HfNb3Zn4 (I4/mmm, no. 139) by HSE06 -> mean atomic volume 16 Å3/atom
EuZn2GaSi (I4mm, no. 107) by PBEsol+D3(BJ)+U -> mean atomic volume 18 Å3/atom
chalcopyrite BeSiN2 (I-42d, no. 122), -1.5% biaxial strain in the (100) plane by PBEsol -> mean atomic volume 8 Å3/atom; vs measured: unstrained BeSiN2 (Pna21): volume = 8.36 Å³/atom (diffraction)
Mg3Zn2Te5 (I-4m2, no. 119) by PET-OMat-S (machine-learned potential) -> mean atomic volume 33 Å3/atom
ScTe (P4/nmm, no. 129) by optB88-vdW -> mean atomic volume 26 Å3/atom; vs measured: ScTe (P63/mmc): volume = 24.71 Å³/atom (293 K, diffraction)
Ta2HfMoP4 (P3m1) by r²SCAN -> mean atomic volume 16 Å3/atom
ScIrCoAl (F-43m, no. 216) by r2SCAN-L -> mean atomic volume 14 Å3/atom
Cs2AgRhH6 (P-3m1) by HSE06 -> mean atomic volume 19 Å3/atom